{"compound": "chalcopyrite MgSiAs2", "space_group": "I-42d", "system": "(110) surface, 8.4 Å film", "method": "WC", "electron affinity [eV]": 4.2}
{"compound": "InGaSe2", "space_group": "C2/m", "method": "r²SCAN+D3(BJ)", "remark": "doubtful: it includes the strain energy of another functional's geometry", "formation energy [eV per atom]": -0.6}
{"compound": "orthorhombic PdSn4(001) slab", "space_group": "Ccce", "system": "12.8 Å film", "method": "r2SCAN", "remark": "doubtful: it includes the strain energy of another functional's geometry", "surface energy [J/m²]": 0.7}
{"compound": "trigonal GaAl2N3", "space_group": "P3m1", "method": "WC", "calculated widest gap near the Fermi level [eV]": 2.816, "calculated gap between filled and empty levels [eV]": 2.816, "lab value": "GaAl2N3 (alloy, P63mc): band gap = 4.87 eV (film, optical transmittance and reflectance)"}
{"compound": "CGeSi14", "space_group": "P-42m", "system": "As substituting for Si (site 4 of 5), 1 in 28", "method": "PBE", "remark": "doubtful", "substitution energy [eV]": 0.5}
{"compound": "tetragonal Sn2CuO3", "space_group": "P4/nmm", "method": "MACE-MPA-0 (machine-learned potential)", "remark": "doubtful: it includes the strain energy of another functional's geometry", "formation energy [eV per atom]": -1.1}
{"compound": "orthorhombic BiNbSe4", "space_group": "Pmn2_1", "method": "LDA", "remark": "doubtful: it includes the strain energy of another functional's geometry", "formation energy [eV per atom]": -0.5}
{"compound": "N-phase sodium metaniobate", "system": "Ta_Nb, 1 in 8", "method": "MACE-MPA-0 (machine-learned potential)", "substitution energy [eV]": -1.1}
{"compound": "zinc-blende gallium monoarsenide", "method": "MACE-MPA-0 (machine-learned potential)", "shear modulus (Hill average) [GPa]": 33.22, "Young's modulus (Hill average) [GPa]": 85.09, "elastic constant C11 [GPa]": 92.04, "elastic constant C12 [GPa]": 50.94, "elastic constant C44 [GPa]": 45.84, "Poisson's ratio (Hill average)": 0.281, "lab value": "shear modulus = 48.7 GPa, Young's modulus = 117 GPa, C11 = 118.1 GPa, C12 = 53.72 GPa (zincblende, single crystal, 298 K, adiabatic), C44 = 59.4 GPa (zinc blende), Poisson's ratio = 0.244 (isotropic average of measured elastic constants)"}
{"compound": "orthorhombic indium monoiodide (InI)", "space_group": "Cmcm", "system": "sheet, 2 layers", "method": "r2SCAN", "electron affinity [eV]": 3.0}
{"compound": "orthorhombic RuCuBC(010) slab", "space_group": "Amm2", "system": "5.3 Å film", "method": "rev-vdW-DF2", "work function [eV]": 5.2}
{"compound": "tetragonal RhCuAl4", "space_group": "I422", "method": "PBE", "remark": "doubtful: it includes the strain energy of another functional's geometry", "formation energy [eV per atom]": -0.4}
{"compound": "rhombohedral gallium monosulfide (GaS)", "space_group": "R-3m", "system": "C_Ga, 7.14% C", "method": "r²SCAN+D3(BJ)", "lattice constant a [Å]": 3.559, "lattice constant c [Å]": 22.98, "mean distance from the doped site to its 4 nearest neighbours [Å]": 2.012, "change in volume per atom [%]": -2.584}
{"compound": "Fe2AlB2", "space_group": "Cmmm", "system": "(100) surface, 4.3 Å film", "method": "PBEsol", "work function [eV]": 4.8}
{"compound": "CuAu-ordered Ga0.5Al0.5As", "method": "r²SCAN+D3(BJ)-ATM", "shear modulus (Hill average) [GPa]": 46.52, "Young's modulus (Hill average) [GPa]": 116.0, "Poisson's ratio (Hill average)": 0.247, "longitudinal speed of sound in a polycrystal [km/s]": 5.526, "transverse speed of sound in a polycrystal [km/s]": 3.204, "elastic Debye temperature [K]": 374.5}
{"compound": "cobalt ditelluride (CoTe2)", "system": "(010) film, about 9 Å thick", "method": "r2SCAN", "work function [eV]": 4.9}
{"compound": "monoclinic LiNH2O3", "space_group": "P2_1/c", "system": "sheet, 2 layers", "method": "rev-vdW-DF2", "calculated smallest direct gap [eV]": 2.514}
{"compound": "monoclinic Te5Se(100) slab", "space_group": "C2", "system": "11.8 Å film", "method": "LDA", "ionization energy [eV]": 5.2}
{"compound": "TiSe", "space_group": "Pnma", "system": "(001) surface, 15.7 Å film", "method": "r2SCAN", "surface energy [J/m²]": 1.1}
{"compound": "Sc3InN4", "space_group": "I4/mmm", "method": "SevenNet-0+D3(BJ) (machine-learned potential)", "volume [Å³ per atom]": 12}
{"compound": "orthorhombic Pb3S2Se", "space_group": "Immm", "system": "V_Se^0, 30-atom cell, from the pure elements", "method": "PET-MAD-S 1.6 (machine-learned potential)", "formation energy [eV]": 2.8}
{"compound": "tetragonal ordered Mo2.5W0.5Re", "space_group": "P-4m2", "method": "RPBE", "density of states within about 0.4 eV of the Fermi level [states/eV per atom]": 0.809, "energy of mixing from W3Re and Mo3Re in the Pm-3n structure [meV/atom]": -3.330}
{"compound": "monoclinic Ti6CN5", "space_group": "C2/m", "method": "PBEsol", "formation energy [eV per atom]": -1.8}
{"compound": "trigonal InGaAlP3", "space_group": "P3m1", "system": "Al_Ga^0 (site 1 of 2), 36-atom cell", "method": "PBE0@PBE", "calculated widest gap near the Fermi level [eV]": 2.368, "calculated gap between filled and empty levels [eV]": 2.368}